Simulation summary

- Pb4SnSe5 (C2/m), (100) surface, 18.6 Å film: r2SCAN meta-GGA electron affinity 3.83 eV
- rhombohedral As2 Mg1 Sn2 (#166), (11-20) face, t_film = 8.1 Å: r2SCAN meta-GGA electron affinity 4.48 eV
- monoclinic Ba5 Bi2 O2 (#12), (110) face, t_film = 10.3 Å: r2SCAN meta-GGA electron affinity 2.57 eV
- monoclinic Cd2 Mg2 S1 Te3 (#8), (010) face, t_film = 6.7 Å: DFT (PBEsol) electron affinity 3.61 eV
- triclinic Cl3 Mo1 N1 (#2), ultrathin sheet, 2-layer: HSE06 hybrid DFT electron affinity 5.81 eV
- NaBeP (P4/nmm), (100) surface, 9.4 Å film: WC electron affinity 2.46 eV
- orthorhombic Cs1 Ga1 H4 (#62), (100) face, t_film = 4.9 Å: DFT (PBEsol) electron affinity 1.42 eV
- trigonal As2 Au1 La1 Zn1 (#156), (11-20) face, t_film = 8.6 Å: DFT (PBEsol) electron affinity 3.34 eV
- tetragonal ordered HgS0.4Te0.6 (#119), (100) face, t_film = 8.9 Å: rMS-RPBEl (remark: doubtful: the cells may differ in a second way, such as a distortion that only some of them made, so their differences needn't come from the stated change) electron affinity 4.41 eV
- CsPbTlCl6 (P312), (11-20) surface, 14.4 Å film: r2SCAN meta-GGA electron affinity 4.87 eV
- hexagonal Se2 Zr1 (#186), ultrathin sheet, thickness 1 layer: rev-vdW-DF2 electron affinity 5.32 eV; vs experimental value: Se2 Zr1 (P-3m1): electron affinity 5.02 eV ((001) face, photoemission threshold minus known band gap)
- MgBeZnTe3 (P3m1), (11-20) surface, 10.6 Å film: HSE06 hybrid DFT electron affinity 3.16 eV
- O8 P2 W1, ultrathin sheet: DFT (PBEsol) electron affinity 7.91 eV
- Pd2Se3 (Cmcm), sheet, 1 layer: rVV10 electron affinity 4.54 eV
- tetragonal Cs2 O4 U1 (#139), (100) face, t_film = 4.4 Å: r2SCAN meta-GGA electron affinity 1.71 eV
- monoclinic Cd1 Li1 Rb1 S2 (#12), (010) face, t_film = 6.3 Å: DFT (PBEsol) electron affinity 3.13 eV
- trigonal Al3 Ga1 N2 P2 (#156), (11-20) face, t_film = 8.7 Å: HSE06 hybrid DFT electron affinity 3.67 eV
- orthorhombic K2 Li2 Sn1 Te4 (#42), (110) face, t_film = 4.3 Å: r2SCAN meta-GGA electron affinity 3.61 eV
- trigonal Lu2 O2 Se1 (#164), (11-20) face, t_film = 3.7 Å: r2SCAN meta-GGA electron affinity 2.63 eV
- Cs2PbCl2Br2 (I4/mmm), (001) surface, 8.9 Å film: r2SCAN+SOC electron affinity 3.15 eV
- Cl4 Ga1 O1 Ta1, bromine substitutional on chlorine (BrCl) in a sheet, 1 out of 16: r2SCAN meta-GGA electron affinity 4.98 eV
- monoclinic ordered HfSe0.5Te1.5 (#6), ultrathin sheet, thickness 1 layer: HISS (remark: doubtful) electron affinity 4.67 eV
- InGaSb2 (Pmn21), (110) surface, 8.7 Å film: HSEsol electron affinity 4.07 eV
- MgZn2S2Te (Imm2), (100) surface, 8.0 Å film: TASK electron affinity 2.31 eV
- Bi2Se2Te (R3m), sheet, 2 layers: HISS (remark: doubtful) electron affinity 4.43 eV
- LiN3 (R-3m), (11-20) surface, 9.7 Å film: r2SCAN meta-GGA electron affinity 2.20 eV
- HMnCl3 (P-1), sheet, 1 layer: rVV10 (remark: not the ground state) electron affinity 4.44 eV
- monoclinic Pb5 S1 Se3 Te1 (#8), (010) face, t_film = 4.3 Å: DFT (PBEsol) electron affinity 3.34 eV
- LaAgSeTe (R-3m), (11-20) surface, 11.8 Å film: DFT-LDA electron affinity 3.30 eV
- hexagonal Br1 H1 I1 Y1 (#186), ultrathin sheet, 2-layer: rVV10 (remark: doubtful) electron affinity 2.88 eV
- FeTi2O5 (Cmcm), (001) surface, 5.0 Å film: HSE06 hybrid DFT electron affinity 2.39 eV
- monoclinic Ag1 Ga1 Se3 Zn1 (#8), (010) face, t_film = 6.0 Å: r2SCAN meta-GGA electron affinity 3.95 eV